Simulation summary

With r2SCAN+rVV10, we obtain for W3Mn [Fm-3m] a ΔH_f of 0.2 eV atom⁻¹.

With r2SCAN, we obtain for Pd2PtAl6 [P-3m1] a mean atomic volume of 17 Å³ per atom.

Calculations on rock-salt KI with r2SCAN+rVV10 yield a mean atomic volume of 43 Å³ per atom. In the lab, KI (Fm-3m) shows a volume of 44.09 Å³/atom (diffraction).

Calculations on paraelectric LiNbO3 with HSE06 yield a high-frequency dielectric constant of 5.19, a lowest optical phonon frequency at Γ of -224 cm^-1 and a wavenumber of the highest vibrational mode at the Brillouin zone center with TO–LO splitting of 907 cm^-1. In the lab, LiNbO3 (R3c) shows an electronic permittivity of 4.5 (single crystal, at 1060 nm, square of refractive index at 1.06 um).